First-principles data

spinel zinc thiochromite by DFT (r2SCAN) -> max. phonon frequency 399 cm⁻¹, phonon band centre 250 cm⁻¹, Debye temperature from the mean phonon frequency 480 K, largest phonon DOS gap 0 cm⁻¹, ZPE 46.6 meV/atom, specific isochoric heat capacity c_v at T = 298 K 0.514 J g⁻¹ K⁻¹
Mn₃PSe₈ (R3̄m, no. 166) by r²SCAN+rVV10 (remark: may be too low, without LO-TO splitting) -> max. phonon frequency 338 cm⁻¹
Sr7Ru4O19 (C2/m) by DFT (r2SCAN) (remark: may be too low, without LO-TO splitting) -> max. phonon frequency 757 cm⁻¹
ZnDyRbTe₃ (Cmcm, no. 63) by r²SCAN+rVV10 -> max. phonon frequency 196 cm⁻¹, frequency of the uppermost LO branch as q → 0 196 cm⁻¹, phonon band centre 98 cm⁻¹, Debye temperature from the mean phonon frequency 188 K, largest phonon DOS gap 0 cm⁻¹, ZPE 18.2 meV/atom
melilite-type Be₂Nd₂SiO₇ by DFT (r2SCAN) -> max. phonon frequency 1078 cm⁻¹, frequency of the uppermost LO branch as q → 0 1075 cm⁻¹, phonon band centre 465 cm⁻¹, Debye temperature from the mean phonon frequency 892 K, largest phonon DOS gap 65 cm⁻¹, ZPE 86.5 meV/atom
double perovskite ReInSr₂O₆ by DFT (r2SCAN) (remark: may be too low, without LO-TO splitting) -> max. phonon frequency 789 cm⁻¹
Mg₂OS (Pmmn, no. 59) by DFT (r2SCAN) -> max. phonon frequency 661 cm⁻¹, frequency of the uppermost LO branch as q → 0 661 cm⁻¹, phonon band centre 312 cm⁻¹, Debye temperature from the mean phonon frequency 599 K, largest phonon DOS gap 0 cm⁻¹, ZPE 58.1 meV/atom
8H-BaMnO3 (P63/mmc) by r²SCAN+U -> max. phonon frequency 726 cm⁻¹, phonon band centre 338 cm⁻¹, Debye temperature from the mean phonon frequency 649 K, largest phonon DOS gap 0 cm⁻¹, ZPE 62.9 meV/atom, specific isochoric heat capacity c_v at T = 298 K 0.405 J g⁻¹ K⁻¹; vs expt.: BaMnO3 (15R hexagonal perovskite, R-3m): Debye temperature = 358 K (ceramic, calorimetric, relaxation calorimetry)
wolframite-type gallium orthoniobate by DFT (r2SCAN) -> max. phonon frequency 851 cm⁻¹, frequency of the uppermost LO branch as q → 0 833 cm⁻¹, phonon band centre 387 cm⁻¹, Debye temperature from the mean phonon frequency 743 K, largest phonon DOS gap 0 cm⁻¹, ZPE 72.0 meV/atom
mattagamite (cobalt ditelluride) by DFT (r2SCAN) -> max. phonon frequency 220 cm⁻¹, phonon band centre 140 cm⁻¹, Debye temperature from the mean phonon frequency 269 K, largest phonon DOS gap 12 cm⁻¹, ZPE 26.0 meV/atom, specific isochoric heat capacity c_v at T = 298 K 0.228 J g⁻¹ K⁻¹; vs expt.: Debye temperature = 273 K (from heat capacity below 7 K, on a single crystal)
Cu3TaSe3S (R3m) by DFT (r2SCAN) -> max. phonon frequency 411 cm⁻¹, frequency of the uppermost LO branch as q → 0 411 cm⁻¹, phonon band centre 165 cm⁻¹, Debye temperature from the mean phonon frequency 317 K, largest phonon DOS gap 115 cm⁻¹, ZPE 30.8 meV/atom
Ca3La2Ir3O14 (C2/m) by DFT (r2SCAN) (remark: has imaginary modes; may be too low, without LO-TO splitting) -> max. phonon frequency 746 cm⁻¹
PaS₂I (Pmmn, no. 59) by r²SCAN+rVV10 -> max. phonon frequency 337 cm⁻¹, frequency of the uppermost LO branch as q → 0 337 cm⁻¹, phonon band centre 167 cm⁻¹, Debye temperature from the mean phonon frequency 321 K, largest phonon DOS gap 23 cm⁻¹, ZPE 31.1 meV/atom
Sr3BiRhO6 (R-3c) by DFT (r2SCAN) -> max. phonon frequency 560 cm⁻¹, frequency of the uppermost LO branch as q → 0 560 cm⁻¹, phonon band centre 264 cm⁻¹, Debye temperature from the mean phonon frequency 507 K, largest phonon DOS gap 41 cm⁻¹, ZPE 49.1 meV/atom
hydrated lime-II by DFT (r2SCAN) -> max. phonon frequency 3742 cm⁻¹, frequency of the uppermost LO branch as q → 0 3742 cm⁻¹, phonon band centre 844 cm⁻¹, Debye temperature from the mean phonon frequency 1620 K, largest phonon DOS gap 2406 cm⁻¹, ZPE 157.0 meV/atom
Cs2Po (Fm-3m) by r²SCAN+rVV10 -> max. phonon frequency 82 cm⁻¹, frequency of the uppermost LO branch as q → 0 82 cm⁻¹, phonon band centre 48 cm⁻¹, Debye temperature from the mean phonon frequency 92 K, largest phonon DOS gap 0 cm⁻¹, ZPE 9.0 meV/atom
PdK₂H₄ (I4/mmm, no. 139) by DFT (r2SCAN) -> max. phonon frequency 1882 cm⁻¹, phonon band centre 623 cm⁻¹, Debye temperature from the mean phonon frequency 1196 K, largest phonon DOS gap 666 cm⁻¹, ZPE 115.9 meV/atom, specific isochoric heat capacity c_v at T = 298 K 0.555 J g⁻¹ K⁻¹
barium boride (BaB₆) (Pm3̄m, no. 221) by DFT (r2SCAN) (remark: may be too low, without LO-TO splitting) -> max. phonon frequency 1118 cm⁻¹
sodium cyanide phase III by DFT (r2SCAN) -> max. phonon frequency 2155 cm⁻¹, frequency of the uppermost LO branch as q → 0 2155 cm⁻¹, phonon band centre 387 cm⁻¹, Debye temperature from the mean phonon frequency 742 K, largest phonon DOS gap 1849 cm⁻¹, ZPE 71.9 meV/atom
MoInO₄ (C2/c, no. 15) by r²SCAN+U -> max. phonon frequency 819 cm⁻¹, frequency of the uppermost LO branch as q → 0 789 cm⁻¹, phonon band centre 364 cm⁻¹, Debye temperature from the mean phonon frequency 698 K, largest phonon DOS gap 10 cm⁻¹, ZPE 67.6 meV/atom
BiCa₄AsO (I4mm, no. 107) by DFT (r2SCAN) -> max. phonon frequency 437 cm⁻¹, frequency of the uppermost LO branch as q → 0 405 cm⁻¹, phonon band centre 178 cm⁻¹, Debye temperature from the mean phonon frequency 342 K, largest phonon DOS gap 10 cm⁻¹, ZPE 33.1 meV/atom
Cd₃HgS₄ (Pmn2₁, no. 31) by r²SCAN+rVV10 -> max. phonon frequency 301 cm⁻¹, frequency of the uppermost LO branch as q → 0 300 cm⁻¹, phonon band centre 168 cm⁻¹, Debye temperature from the mean phonon frequency 323 K, largest phonon DOS gap 82 cm⁻¹, ZPE 31.3 meV/atom
Al₂SrTe₂Se₂ (Cccm, no. 66) by r²SCAN+rVV10 -> max. phonon frequency 415 cm⁻¹, phonon band centre 165 cm⁻¹, Debye temperature from the mean phonon frequency 317 K, largest phonon DOS gap 69 cm⁻¹, ZPE 30.7 meV/atom, specific isochoric heat capacity c_v at T = 298 K 0.293 J g⁻¹ K⁻¹
MnMg₃S₄ (P2/c, no. 13) by DFT (r2SCAN) -> max. phonon frequency 391 cm⁻¹, frequency of the uppermost LO branch as q → 0 380 cm⁻¹, phonon band centre 213 cm⁻¹, Debye temperature from the mean phonon frequency 409 K, largest phonon DOS gap 0 cm⁻¹, ZPE 39.7 meV/atom
Cu₂SrO₃ (Cmmm, no. 65) by DFT (r2SCAN) -> max. phonon frequency 665 cm⁻¹, phonon band centre 287 cm⁻¹, Debye temperature from the mean phonon frequency 551 K, largest phonon DOS gap 24 cm⁻¹, ZPE 53.4 meV/atom, specific isochoric heat capacity c_v at T = 298 K 0.474 J g⁻¹ K⁻¹; vs expt.: Debye temperature = 400 K (calorimetric, approximate value, low-temperature specific heat)
FeTaSi (Pnma, no. 62) by DFT (r2SCAN) -> max. phonon frequency 440 cm⁻¹, phonon band centre 244 cm⁻¹, Debye temperature from the mean phonon frequency 468 K, largest phonon DOS gap 96 cm⁻¹, ZPE 45.3 meV/atom, specific isochoric heat capacity c_v at T = 298 K 0.247 J g⁻¹ K⁻¹
Sr3AgBiO6 (R-3c) by DFT (r2SCAN) -> max. phonon frequency 585 cm⁻¹, phonon band centre 245 cm⁻¹, Debye temperature from the mean phonon frequency 470 K, largest phonon DOS gap 53 cm⁻¹, ZPE 45.6 meV/atom, specific isochoric heat capacity c_v at T = 298 K 0.351 J g⁻¹ K⁻¹
CaScGaS4 (Imma) by DFT (r2SCAN) -> max. phonon frequency 409 cm⁻¹, frequency of the uppermost LO branch as q → 0 409 cm⁻¹, phonon band centre 216 cm⁻¹, Debye temperature from the mean phonon frequency 415 K, largest phonon DOS gap 0 cm⁻¹, ZPE 40.2 meV/atom
sanguite (potassium trichloridocuprate(II)) by DFT (r2SCAN) -> max. phonon frequency 312 cm⁻¹, phonon band centre 148 cm⁻¹, Debye temperature from the mean phonon frequency 283 K, largest phonon DOS gap 56 cm⁻¹, ZPE 27.5 meV/atom, specific isochoric heat capacity c_v at T = 298 K 0.566 J g⁻¹ K⁻¹
CaSr₂BN₃ (P4/mmm, no. 123) by DFT (r2SCAN) -> max. phonon frequency 1754 cm⁻¹, frequency of the uppermost LO branch as q → 0 1753 cm⁻¹, phonon band centre 359 cm⁻¹, Debye temperature from the mean phonon frequency 689 K, largest phonon DOS gap 632 cm⁻¹, ZPE 66.8 meV/atom
hafnium titanate (HfTiO₄) (P1̄, no. 2) by DFT (r2SCAN) -> max. phonon frequency 847 cm⁻¹, frequency of the uppermost LO branch as q → 0 829 cm⁻¹, phonon band centre 385 cm⁻¹, Debye temperature from the mean phonon frequency 739 K, largest phonon DOS gap 0 cm⁻¹, ZPE 71.6 meV/atom
TiEu₂O₅ (Pnma, no. 62) by DFT (r2SCAN) -> max. phonon frequency 851 cm⁻¹, frequency of the uppermost LO branch as q → 0 851 cm⁻¹, phonon band centre 329 cm⁻¹, Debye temperature from the mean phonon frequency 631 K, largest phonon DOS gap 64 cm⁻¹, ZPE 61.2 meV/atom